Compound	Symmetry	Case	Method	Remark	Calculated bandgap [eV]	experiment
Sc₄TiO₈	C2/m	(010) plane strained biaxially by +1.5%, remaining dimensions unchanged	hybrid DFT (HSE06)	-	4.5	-
W₃MoS₃Se₅	P3m1	at 3 GPa	r2SCAN0	-	1.6	-
InGa₇Se₆S₂	P3m1	-	rVV10	-	0.3	-
Sc₃Pd₂Ga₃Si	P6̄2m	-	DFT (r2SCAN)	-	0.0	-
CoPdNi₄	P3m1	uniaxially strained by +2.4% along [112̄0]	HISS	doubtful: the cell isn't fully relaxed	0.0	-
Ba₂LaFeO₆	Fm3̄m	-	GW (G0W0@r2SCAN)	not the ground state	2.2	-
NaCl-type strontium oxide	-	-	DSH	-	6.4	band gap = 5.77 eV
CuGa₂AsSeS	C222₁	-	r2SCAN+D3(BJ)	-	0.4	-
Ge₄SSeTe₂	R3m	at 1.5 GPa	HISS	-	0.6	-
NaLiAg₂HfS₄	P4̄2m	-1% biaxial strain parallel to (001)	DFT (r2SCAN)	-	2.1	-
Ba2SrIn2As2P2	Cm	-	SOGGA	-	0.2	-
InHgBi2As2	Pm	-	HSE12	-	0.0	-
Ba₄N₂HI	R3̄m	under uniaxial strain of +2.25% in the [0001] direction, other dimensions fixed	hybrid DFT (HSE06)	-	2.1	-
SrAg₂PbS₄	I4̄2m	uniaxially strained by +0.75% along [100]	hybrid DFT (HSE06)	-	0.0	-
Cd3SSe2	P3m1	-	AM05	-	0.6	-
CsSbO₂	C2/c	-	hybrid DFT (HSE06)	-	3.4	-
Ba₄Cu₂Sb₃P	Cm	-	DFT (LDA)	-	0.0	-
Pb3Zr2HfO9	P3m1	-	AM05	-	3.1	-
Rb₂MoCl₄Br₂	I4/mmm	-	DFT (LDA)	-	0.0	-
Na₂Al₂STeSe₂	C2	fixed Ag₂Al₂STeSe₂ cell	hybrid DFT (HSE06)	-	3.8	-
Ti₂ZnGe₃	Amm2	-1% biaxial strain parallel to (100)	hybrid DFT (HSE06)	-	0.0	-
α-cristobalite silica	P4₁2₁2	uniaxially strained by +1% along [001]	hybrid DFT (HSE06)	-	7.4	unstrained SiO2 (amorphous): band gap = 8.9 eV (approximate)
MgRuAs	P4/nmm	-	hybrid DFT (HSE06)	-	0.0	-
TlMgGaCl6	P312	on the lattice of TlMgInCl6	DFT (LDA)	-	2.8	-
WAl₃	Pm3̄m	fixed TiAl₃ cell	HISS+SOC	-	0.0	-
Au₄SbPBi₂	I4̄	-	hybrid DFT (HSE06)	-	0.0	-
Cu₂NiSiO₄	P2/m	uniaxially strained by -1.6% along [001]	hybrid DFT (HSE06)	-	3.1	-
LaYBi₂	R3̄m	+1% biaxial strain parallel to (101̄0)	HSE12	-	0.0	-
HgZn₄SSe₄	R3m	+0.5% biaxial strain parallel to (101̄0)	CAM-B3LYP	-	3.6	-
Al4AsSb3	P3m1	+1.5% uniaxial strain along [0001]	PBE0	-	1.6	-
δ-gallium selenide	P6₃mc	under uniaxial strain of +2% in the [11̄00] direction, other dimensions fixed	GAM	-	0.9	GaSe (P63mc): band gap = 2.3 eV (film, 3 layers, 77 K, scanning tunnelling spectroscopy)
Cu₂ZnHfS₄	I4̄2m	-	r2SCAN50	-	5.2	-